Computed values

strontium stannate (SrSnO₃) (space group C2/m)
functional: DFT (PBEsol)
static k value: 12.7
experimental value: SrSnO3 (perovskite, Pnma): static permittivity = 18 (ceramic, 293 K, at 1 MHz)

CaLi (space group Pm3̄m)
functional: HSE12s+SOC
N(E) within ~0.2 eV of E_F: 0.686 states/eV per atom
mean magnitude of the group velocity on the Fermi surface: 7.380 10⁵ m/s

Be₂SnSiP₄ (space group I4̄)
functional: r2SCAN+rVV10
cell volume per atom: 18.1 Å³/atom

LiBaTlSb₂ (space group I4̄m2)
functional: PBEsol+D3(BJ)
remark: doubtful: it includes the strain energy of another functional's geometry
heat of formation: -0.58 eV/atom

InAl4P3As2 (space group R3m)
functional: DD-r2SCANH
calculated electronic band gap: 2.10 eV

In₅AlSb₅As (space group P3m1)
functional: DFT (r2SCAN)
calculated electronic band gap: 0.00 eV

KCaAt₃ (space group P6₃/mmc)
functional: r2SCAN+D3(BJ)-ATM
lowest optical-branch frequency at the BZ center (negative for an imaginary mode): -31.67 cm-1
direction-averaged optical dielectric constant: 3.592
orientationally averaged refractive index in the long-wavelength limit: 1.895
optical anisotropy Δn (n_e − n_o): -0.010

NaRbBi₂O₄ (space group C2)
functional: SevenNet-0 (machine-learned potential)
G_VRH: 10.16 GPa
Young's modulus E in the Hill approximation: 24.93 GPa
Poisson's ratio (Voigt–Reuss–Hill average): 0.227
polycrystalline P-wave velocity: 2.278 km/s
transverse elastic wave velocity in the polycrystal: 1.354 km/s
θ_D^el: 159.0 K

YScNb2O8 (space group P2)
functional: DFT (r2SCAN)
remark: doubtful
CBM effective mass: 2.21 m₀

Ti2Ge2O7 (space group C2/m), on the lattice of Ti2Si2O7
functional: DFT (PBEsol)
average nearest-neighbour interatomic distance: 1.776 Å
mean distance d_avg of the 4 nearest atoms from the Ge site: 1.739 Å

HfCuGeSi (space group P4/nmm)
functional: DFT (PBEsol)
incompressibility: 139 GPa

LaScTa₂O₈ (space group C2), -1% biaxial strain in the (100) plane
functional: DFT (PBEsol)
static k value: 30.2

Mo₂S₂SeTe (space group Cm), -2% biaxial strain in the (100) plane
functional: r2SCAN+D3(BJ)
elastic strain energy: 11.94 meV atom⁻¹
direction-averaged in-plane stress σ_ip (positive for tension): -4.879 GPa

lithium gallium selenide (LiGaSe₂) (space group P3m1)
functional: MS-PBEl
hole effective mass m_h* harmonically averaged over directions: 0.622 m₀

TaAu (space group Cmcm)
functional: PET-OMat-S (machine-learned potential)
heat of formation: -0.02 eV/atom

IrPTe (space group P2₁3)
functional: DFT (PBEsol)
cell volume per atom: 18.2 Å³/atom

Y₂In₂Se₅S (space group Cm)
functional: r2SCAN+D3(BJ)-ATM
heat of formation: -1.43 eV/atom

CsVCl6 (space group C2/m)
functional: hybrid DFT (HSE06)
cell volume per atom: 33.4 Å³/atom

Mg₂Si₂As₃P (space group C2)
functional: DFT (r2SCAN)
CBM effective mass: 0.35 m₀

D019 WCo3 (space group P63/mmc), -3% biaxial strain in the (10-10) plane
functional: r2SCAN+rVV10
calculated electronic band gap: 0.00 eV

Ti₃Au (space group P4/mmm), on the lattice of Ti3Cu
functional: DFT (PBEsol)
lowest optical-branch frequency at the BZ center (negative for an imaginary mode): 117.8 cm-1

WMoS₄ (space group P6̄m2), +4.5% biaxial strain in the (0001) plane, other dimensions held
functional: HSE06+D3(BJ)
calculated electronic band gap: 0.52 eV
experimental value: unstrained WMoS4 (alloy, P63/mmc): band gap = 1.4 eV (photoluminescence at ambient conditions)

Ti₄MoNi (space group P4/mmm)
functional: hybrid DFT (HSE06)
N(E) within ~0.4 eV of E_F: 1.017 states/eV per atom

GeNbSi2C3Sn (space group Cm), on the lattice of GePbSi2C3Sn
functional: DFT-LDA
N(E) within ~0.2 eV of E_F: 0.483 states/eV per atom